| Compound | Symmetry | Functional | Result | experiment |
|---|---|---|---|---|
| monoclinic Ga2Se3 | - | HISS | calculated HISS band gap 2.49 eV; calculated difference between the lowest direct and fundamental band gaps (E_dir − E_g) in HISS 0.00 eV | band gap = 1.98 eV (β, 300 K, indirect, optical absorption) |
| BaAg(SO4)2 | C2/m | HISS | calculated HISS band gap 3.27 eV; calculated difference between the lowest direct and fundamental band gaps (E_dir − E_g) in HISS 0.05 eV | - |
| BaZn2Si2O7 | Cmcm | HISS | calculated HISS band gap 6.21 eV; calculated difference between the lowest direct and fundamental band gaps (E_dir − E_g) in HISS 0.16 eV | - |
| ScGaO3 | No. 185 | HISS | calculated HISS band gap 5.91 eV; calculated difference between the lowest direct and fundamental band gaps (E_dir − E_g) in HISS 0.18 eV | - |
| Mo3N2 | C2/m | HISS | calculated HISS band gap 0.00 eV | - |
| ilmenite-type MgSnO3 | No. 148 | HISS | calculated HISS band gap 5.55 eV; calculated difference between the lowest direct and fundamental band gaps (E_dir − E_g) in HISS 0.24 eV | MgSnO3 (phase not stated): optical gap = 3.38 eV (film, direct allowed, spray-deposited from 1:1 Mg:Sn solution, annealed at 500 C, Tauc plot) |
| Zn4O3S | No. 121 | HISS | calculated HISS band gap 3.12 eV; calculated difference between the lowest direct and fundamental band gaps (E_dir − E_g) in HISS 0.00 eV | - |
| Cu2BeGeS4 | No. 82 | HISS | calculated HISS band gap 2.70 eV; calculated difference between the lowest direct and fundamental band gaps (E_dir − E_g) in HISS 0.19 eV | - |
| ordered ZnTe0.75S0.25 | No. 160 | HISS | calculated HISS band gap 1.75 eV; calculated difference between the lowest direct and fundamental band gaps (E_dir − E_g) in HISS 0.00 eV | - |
| Cu6As4S9 | No. 1 | HISS | calculated HISS band gap 1.33 eV; calculated difference between the lowest direct and fundamental band gaps (E_dir − E_g) in HISS 0.02 eV | - |
| ordered Mg0.2Zn0.8O | No. 156 | HISS | calculated HISS band gap 3.63 eV; calculated difference between the lowest direct and fundamental band gaps (E_dir − E_g) in HISS 0.00 eV | Mg0.2Zn0.8O (alloy, wurtzite, P63mc): optical gap = 3.75 eV (film, 300 K, nominal composition, Mg fraction 0.1725 by EDX, Tauc plot of absorption) |
| rutile SnO2 | P42/mnm | HISS | calculated HISS band gap 4.02 eV; calculated difference between the lowest direct and fundamental band gaps (E_dir − E_g) in HISS 0.00 eV | band gap = 3.6 eV (n-type) |
| chalcopyrite MgSiAs2 | - | HISS | calculated HISS band gap 2.07 eV; calculated difference between the lowest direct and fundamental band gaps (E_dir − E_g) in HISS 0.00 eV | band gap = 1.83 eV |